Computed values

Br2 Cl2 Cs2 F2 Si1 in Fmmm, no. 69 by DFT (PBEsol) → formation energy -2.08 eV atom⁻¹
MnPd2In in Fm-3m by r2SCAN meta-GGA → volume per atom 16.2 Å3/atom
Ca6 Eu1 in R$\bar{3}$, no. 148, +2.4% biaxial strain in the (0001) plane, other dimensions held by DFT (PBEsol) → spin polarisation of the electronic states near the Fermi level 12.67 %, maximum site-projected spin moment 7.149 μ_B, energy difference ΔE with respect to the unstrained lattice 6.362 meV/atom, average in-plane normal stress (+ tensile, − compressive) 0.964 GPa
Ba2PdTe in R-3m by r2SCAN meta-GGA → conduction-band effective mass 0.29 m₀
Re1 S1 Te1 in F$\bar{4}$3m, no. 216, +3% biaxial strain in the (111) plane by PET-OMat-S (machine-learned potential) → volume per atom 22.7 Å3/atom [measured: unstrained Re1 S1 Te1 (F-43m): volume 21.11 Å³/atom (296 K, diffraction)]
B2 Co1 O6 Sn1 in R$\bar{3}$, no. 148 by HLE16 → magnetization M 0.30 μB per atom [measured: saturation moment per atom 0.213 μB (powder, in a saturating field, 1.8 K, saturation magnetization in fields up to 14 T)]
Al2 Co1 in I4/mmm, no. 139, on the lattice of RuAl2 by r2SCAN+SOC → density of states N(E) averaged over approximately E$_F$ ± 0.2 eV 0.190 states/eV per atom, maximum site-projected spin moment 1.149 μ_B, maximum on-site orbital magnetic moment (absolute value) 0.035 μ_B
Li2 Mg1 Pb1 S4 in I$\bar{4}$2m, no. 121 by DFT (PBEsol) (remark: doubtful) → static dielectric constant 8.8
As4 Ga6 In1 P3 in R3m, no. 160, +2% biaxial strain in the (0001) plane by HSE06 hybrid DFT → calculated band-gap energy 1.29 eV
Ca1 Sn2 Te3 in P$\bar{3}$m1, no. 164, -1% biaxial strain in the (0001) plane by HSE06 hybrid DFT → calculated minimum vertical band gap 0.952 eV, hole effective mass m$_h$* harmonically averaged over directions 0.141 m₀, energy difference ΔE with respect to the unstrained lattice 1.399 meV/atom, average in-plane normal stress (+ tensile, − compressive) -0.670 GPa
TaPtSe4 in P-3m1, P-3m1 order with 50% unlike pairs by HSE06+D3(BJ) (remark: doubtful: it includes the strain energy of another functional's geometry) → formation energy -0.54 eV atom⁻¹
Mn2Ag2AsS6 in C2/m, no spin by DFT-LDA → density of states N(E) averaged over approximately E$_F$ ± 0.4 eV 0.531 states/eV per atom
CaLaCu2Si4 in Amm2 by r2SCAN meta-GGA → mass density 4.781 g/cc, average nearest-neighbor distance ⟨d$_{NN}$⟩ 2.564 Å, cell length a 4.016 Å, b lattice parameter 4.212 Å, lattice parameter c 17.18 Å, average distance from the Cu site to its 5 nearest neighbors 2.413 Å
Sr3Mg2Ag2As4 in P-3m1 by r2SCAN meta-GGA → conduction-band effective mass 0.06 m₀
Pd1 Y2 Zn1 in P4/mmm, no. 123 by r2SCAN+rVV10 → calculated band-gap energy 0.00 eV
C1 Ru1 Y2 Zn1 in P4/mmm, no. 123, -1% biaxial strain in the (100) plane by r2SCAN meta-GGA → lattice parameter c 3.831 Å, mass density 6.339 g/cc, average nearest-neighbor distance ⟨d$_{NN}$⟩ 2.376 Å, minimum first-shell distance around C 1.916 Å, maximum distance from C to its first-shell neighbors 1.916 Å, out-of-plane strain normal to (100) 0.340 %
Hf5 Mo1 Ni4 in P4/mmm, no. 123 by SevenNet-l3i5 (machine-learned potential) → incompressibility 156 GPa
Cd1 F4 H2 in C2/m, no. 12 by r2SCAN+D3(BJ) (remark: doubtful) → wavenumber of the lowest-lying optical phonon at the Brillouin zone centre (negative if imaginary) 94.99 cm-1
La2 Ru2 Si1 Sn1 in P4mm, no. 99 by PET-OMat-S (machine-learned potential) → wavenumber of the lowest-lying optical phonon at the Brillouin zone centre (negative if imaginary) 78.54 cm-1
Co4 Ir2 Mo1 Ta1 in Amm2, no. 38 by DFT (PBEsol) → longitudinal acoustic velocity (polycrystalline average) 5.890 km/s, speed of sound (shear waves, polycrystal) 3.261 km/s, Debye temperature from elastic constants 465.8 K
Ni2 Ti1 Zn1 in P4/mmm, no. 123 by MS0 → volume per atom 12.3 Å3/atom
Ag1 Al6 Co2 Cu1 in P3m1, no. 156 by AM05 → volume per atom 14.6 Å3/atom
Ga1 N2 Sc1 in P3m1, no. 156 by DFT-LDA → conduction-band effective mass 0.23 m₀
Mg1 Ni2 Pd2 Pt4 in Imm2, no. 44 by r2SCAN meta-GGA → magnetization M 0.32 μB per atom
Mg2CdZnS4 in Cm, at 3 GPa by CHGNet 0.3.0 (machine-learned potential) → volume per atom 21.9 Å3/atom
Se2 Sn2 Ti1 Zr1 in P4mm, no. 99 by PBEsol+DMFT → largest lasting magnetic moment of any d shell in the paramagnetic regime 0.300 μ_B, maximum equal-time d-shell moment 1.628 μ_B, effective mass enhancement 1.219
Ag4 Mg1 Ti1 in Cmmm, no. 65, +1.5% uniaxial strain along [100] by EAM (force field) → volume per atom 18.4 Å3/atom
Ba2 Cd2 Cu2 Te5 in P1, no. 1, at 1 GPa by HSE06 hybrid DFT → calculated minimum vertical band gap 1.795 eV, hole effective mass m$_h$* harmonically averaged over directions 0.370 m₀
CBr4N2S3 in Pna21 by optB88-vdW (remark: without LO-TO splitting) → maximum zone-center phonon frequency (no LO-TO splitting) 1292 cm-1
Cu1 In1 Sn6 in R$\bar{3}$, no. 148, -3.6% uniaxial strain along [1-100], other dimensions held by HSE06 hybrid DFT (remark: doubtful) → energy difference ΔE with respect to the unstrained lattice 8.369 meV/atom
zirconium germanate in I4$_1$/amd, no. 141 by PET-OMat-S+D3(BJ) (machine-learned potential) → elastic constant C$_{44}$ 83.97 GPa, isotropic Poisson ratio (VRH) 0.319, longitudinal acoustic velocity (polycrystalline average) 7.608 km/s, speed of sound (shear waves, polycrystal) 3.926 km/s, Debye temperature from elastic constants 573.3 K
FeAs3O7 in C2221 by LDA+U (remark: not the ground state) → density of states N(E) averaged over approximately E$_F$ ± 0.4 eV 0.244 states/eV per atom, spin polarisation of the electronic states near the Fermi level 7.69 %, maximum site-projected spin moment 3.702 μ_B